| Formula | Symmetry | System | Functional | Remark | Result | measured |
|---|---|---|---|---|---|---|
| Ca2MgRh2 | P4/mbm | - | HSE06 | doubtful: it includes the strain energy of another functional's geometry | ΔE_f -0.45 eV atom⁻¹ | - |
| ScRhPtSn | I-4m2 | - | r2SCAN | - | volume per atom 16.9 Å³ per atom | - |
| Sc3NiAu2 | P4/mmm | Cu at the Au position, 1 out of 8 | LDA | - | D(E) averaged from about 0.4 eV below to about 0.4 eV above E_F 0.831 states/eV per atom | - |
| (010) BaMgF4 surface | Cmcm | 21.6-Å-thick slab | PBEsol | - | calculated energy gap 6.66 eV | bulk BaMgF4 (Cmc21): optical gap 9.5 eV (absorption onset from transmission and excitation spectra) |
| (001) PtSbAs surface | P21/c | 9.4-Å-thick slab | HSE06 | - | vacuum work function 4.95 eV | - |
| MgAg2In | Fm-3m | Au at the Ag position, 1 out of 16 | PBEsol | - | energy of substitution -0.49 eV | - |
| (10-10) La3RhNi2Sn3 surface | P-62m | 19.2-Å-thick slab | HSE06 | doubtful: it includes the strain energy of another functional's geometry | E_surf 1.13 J m⁻² | - |
| (100) Zr3Ta2C5 surface | C2/m | 9.3-Å-thick slab | PBEsol | - | E_surf 4.42 J m⁻² | - |
| (100) NbRh surface | Pmma | 20.4-Å-thick slab | PBEsol | - | D(E) averaged from about 0.2 eV below to about 0.2 eV above E_F 0.782 states/eV per atom | - |
| TaV3N3 | C2/m | - | r2SCAN | - | crystallographic density D_x 8.848 g/cm^3; average nearest-neighbour interatomic distance 2.038 Å; average distance from V to its 4 nearest neighbors 2.059 Å; average distance from Ta to its 4 nearest neighbors 2.097 Å | - |
| Hg2MgZn7Se2Te8 | Cm | - | PBEsol | - | average distance from Zn to its 4 nearest neighbors 2.612 Å; average distance from Mg to its 4 nearest neighbors 2.670 Å | - |
| MgCd2Te3 | Cmc21 | (110) surface, 13.5 Å film | HSE06 | - | calculated energy gap 2.54 eV | - |
| CaRu2Zn2B | P4/mmm | - | LDA | - | D(E) averaged from about 0.4 eV below to about 0.4 eV above E_F 0.630 states/eV per atom | - |
| YMnCo4 | F-43m | Fe at the Mn position, 1 out of 4 | MS0 | - | D(E) averaged from about 0.4 eV below to about 0.4 eV above E_F 0.706 states/eV per atom; spin polarisation near the Fermi level -54.04 %; total magnetization of the cell 38.35 μ_B; maximum local spin moment 3.954 μ_B | - |
| Cd5S3Se2 | C2 | neutral Se-on-S antisite (site 2 of 2), 30-atom cell, from the pure elements | SevenNet-0 (machine-learned potential) | - | E_f 0.03 eV | - |
| Rh4NiIn5 | P4/mmm | (110) surface, 6.6 Å film | r2SCAN+rVV10 | - | E_surf 1.49 J m⁻² | - |
| InNbO4 | C2 | - | r2SCAN | - | crystallographic density D_x 6.182 g/cm^3; average nearest-neighbour interatomic distance 1.955 Å; lattice parameter a 9.696 Å; cell parameter along the b axis 11.59 Å; unit-cell parameter c 7.083 Å; conventional unit cell angle β 132.8 deg | - |
| PtCu5Ni | P1 | - | r2SCAN | - | average distance from Cu to its 12 nearest neighbors 2.562 Å | - |
| In5AlN5As | P1 | Zn at the In position (site 3 of 5), 1 out of 10 | r2SCAN+D3(BJ) | - | D(E) averaged from about 0.4 eV below to about 0.4 eV above E_F 0.047 states/eV per atom | - |
| Hf2Zr2S7Se | P3m1 | Br substituting for S (site 1 of 7), 1 in 28 | PET-OMat-S+D3(BJ) (machine-learned potential) | - | energy of substitution -0.12 eV | - |
| Nb4VRu | P4/mmm | - | r2SCAN | - | D(E) averaged from about 0.2 eV below to about 0.2 eV above E_F 0.878 states/eV per atom | - |
| Sn3GeSi2N8 | R3m | neutral antisite Si on the N sublattice (next to 1 Ge), 28-atom supercell | PBEsol | doubtful | total magnetization of the cell 0.258 μ_B; maximum local spin moment 0.030 μ_B | - |
| TiSn2PtSe8 | P1 | neutral vacant Se site (site 7 of 8), 24-atom supercell | rVV10 | - | D(E) averaged from about 0.4 eV below to about 0.4 eV above E_F 0.403 states/eV per atom | - |
| (010) FeIrB surface | Fdd2 | 9.7-Å-thick slab | r2SCAN+rVV10 | - | D(E) averaged from about 0.2 eV below to about 0.2 eV above E_F 0.478 states/eV per atom; spin polarisation near the Fermi level -40.87 %; maximum local spin moment 3.079 μ_B | - |
| Rb4SeTe | R-3m | - | PBEsol | - | bulk elastic modulus 14 GPa | - |
| Ta2WRu | Fm-3m | neutral vacant W site, 32-atom supercell | N12 | - | D(E) averaged from about 0.4 eV below to about 0.4 eV above E_F 0.450 states/eV per atom | - |
| Cu2SnCl6 | - | 2D form | PBEsol | - | IP 5.97 eV | - |
| BaAu3Tl3 | Pmmn | - | PBEsol | - | ΔE_f -0.32 eV atom⁻¹ | - |
| Mg3La3IrPd2 | P-62m | - | PBEsol | - | D(E) averaged from about 0.2 eV below to about 0.2 eV above E_F 0.681 states/eV per atom | - |
| BaTiO3 | C2/m | - | r2SCAN+D3(BJ)-ATM | - | calculated lowest direct bandgap 4.238 eV | BaTiO3 (tetragonal, P4mm): smallest direct gap 3.13 eV (single crystal, 298 K, from k^2 extrapolation, optical absorption edge) |
| SrTeO4 | I41/a | neutral Te vacancy, 24-atom cell | HSE06 | doubtful: two programs disagree under PBEsol | maximum local spin moment 1.413 μ_B | - |
| Ti6ZnAs2 | P-62m | (10-10) surface, 5.9 Å film | HSE12s | - | D(E) averaged from about 0.2 eV below to about 0.2 eV above E_F 1.180 states/eV per atom | - |